Computed values

W2Ir3Ga (P4/mmm) by r²SCAN -> volume 14.5 Å³/atom
Sr2AgGe (Fm-3m) by r²SCAN -> volume 28.5 Å³/atom
V4NiGeC2 (P-6m2) by r²SCAN -> volume 11.2 Å³/atom
LiTl2MgCl5 (Cmc21) by r²SCAN+rVV10 -> volume 25.2 Å³/atom
TaNbW2 (P4/mmm) by r²SCAN -> volume 16.8 Å³/atom
EuPd2Al3 (P6/mmm) by r²SCAN -> volume 18.3 Å³/atom; vs observed: volume 18.41 Å³/atom (diffraction)
LaFe3Al2 (P6/mmm) by r²SCAN -> volume 16.8 Å³/atom
MnNi6As (P4/mmm) by r²SCAN -> volume 11.2 Å³/atom
Fe4Rh5 (I4/mmm) by r²SCAN -> volume 13.4 Å³/atom
La2RhSn4 (Amm2) by r²SCAN -> volume 27.1 Å³/atom
Rh3In (I4/mmm) by r²SCAN -> volume 15.1 Å³/atom
NbMn4Pt (F-43m) by r²SCAN -> volume 13.9 Å³/atom
MnSi2 (manganese disilicide) (P4/mmm) by r²SCAN -> volume 12.8 Å³/atom
CeZn2 (Imma) by r²SCAN -> volume 21.2 Å³/atom; vs observed: volume 21.93 Å³/atom (diffraction)
LiNiPaS3 (P21/m) by r²SCAN -> volume 18.1 Å³/atom
Sc6TeSe5 (C2/m) by r²SCAN -> volume 21.2 Å³/atom